DFT results

rock-salt NaCl by HSE06 hybrid DFT => calculated min. direct gap 6.56 eV [experimental value: band gap 8.5 eV]